DFT results

Formula  Space group  Case  Method  Remark  Result  experiment
Co2Pd  P4/mmm  -  TPSS  -  average volume per atom 16.0 Å³ per atom  -
Ge2TiSnO6  P4mm  -  MACE-MPA-0 (machine-learned potential)  -  lowest zone-centre optic mode frequency (negative when imaginary) -122.5 cm-1  -
ZrSe2  -  freestanding sheet  GGA-PBE  -  E_vac − E_VBM 5.62 eV  -
ScY  R-3m  -  GGA-PBE  -  ⟨vF⟩ 2.630 10⁵ m/s  -
Nb3WO8  P2/m  -2% uniaxial strain along [010]  GGA-PBE  -  average volume per atom 11.8 Å³ per atom  -
YSc4N5  I4/m  -2% biaxial strain in the (110) plane  r²SCAN  -  E(ε) − E(0) 14.24 meV atom⁻¹; average in-plane stress (tensile positive) -9.807 GPa  -
Ta2NbVO10  Pm  -  GGA-PBE  -  mh* (harmonic average over directions) 2.467 m_e  -
CuAu-ordered Al0.5Ga0.5As  -  -  DFT-LDA  -  lattice parameter a 3.974 Å; cell parameter along the c axis 5.612 Å; mass per unit volume 4.620 g/cm^3; mean nearest-neighbour distance 2.432 Å  -
PbCdGeS4  I-4  -1.2% biaxial strain in the (001) plane  GGA-PBEsol  -  E(ε) − E(0) 0.647 meV atom⁻¹; average in-plane stress (tensile positive) -0.313 GPa  -
WMoSSe3  P3m1  -  GFN1-xTB (tight binding)  -  average volume per atom 18.8 Å³ per atom  -
InS  P-6m2  on the lattice of InSe  HSE06@PBE  -  computed direct gap Eg,dir 1.029 eV  unstrained InS (β, orthorhombic): smallest direct gap = 2.58 eV
Ga2AlN3  Cm  +4.5% biaxial strain in the (100) plane  GGA-PBEsol  -  lattice parameter a 11.34 Å; lattice constant b 3.300 Å; cell parameter along the c axis 7.831 Å; mass per unit volume 4.934 g/cm^3; mean nearest-neighbour distance 1.943 Å; distance from gallium to the closest atom in its first coordination shell 1.967 Å  -
Ga2Al2SnO8  C2/m  +2% biaxial strain in the (001) plane, other dimensions held  GGA-PBEsol  -  average electron effective mass 0.30 m_e  -
NiTi  R-3m  -  r²SCAN  doubtful: it relaxed to a cell whose proportions differ from the given one's by over 8%  average volume per atom 13.8 Å³ per atom  NiTi (P21/m): volume = 13.68 Å³/atom (diffraction)
TiVW2N2  C222_1  -  GGA-PBE  -  density of states N(E) averaged over approximately EF ± 0.4 eV 0.467 states/eV per atom  -
tetragonal LaVO4  I4_1/amd  -  PBE+U  -  lattice parameter a 7.536 Å; cell parameter along the c axis 6.598 Å  a = 7.458, c = 6.542 Å (X-ray diffraction)
InGa3Sb2As2  Amm2  -  PET-OMat-S (machine-learned potential)  -  average volume per atom 28.4 Å³ per atom  -
ordered Mg0.5Zn0.5O  Pm  +2% biaxial strain in the (010) plane  PET-OMat-S (machine-learned potential)  -  average volume per atom 12.6 Å³ per atom  -
HfTaC2  P4/mmm  at 5 GPa  GGA-PBE  -  relative volume change -1.700 %  -
Ti4InAlC2  P-6m2  -  DFT-LDA  -  density of states N(E) averaged over approximately EF ± 0.2 eV 0.325 states/eV per atom  -
wurtzite GaN  P63mc  -  LDA (VWN)  -  computed direct gap Eg,dir 1.937 eV  band gap = 3.4 eV (hexagonal)
SnGeSi2O8  Imm2  -1.2% biaxial strain in the (100) plane  rigid-ion Morse (force field)  -  E(ε) − E(0) 4.596 meV atom⁻¹; average in-plane stress (tensile positive) -6.579 GPa  -
ordered In0.25Ga0.75As  Cc  -  r²SCAN+rVV10  doubtful: it includes the strain energy of another functional's geometry  energy difference ΔE with respect to the Cm arrangement having 42% dissimilar-atom pairs -3.164 meV atom⁻¹  -
wurtzite SnC  -  -  PBE0@PBE  -  computed VBM–CBM gap 2.15 eV  -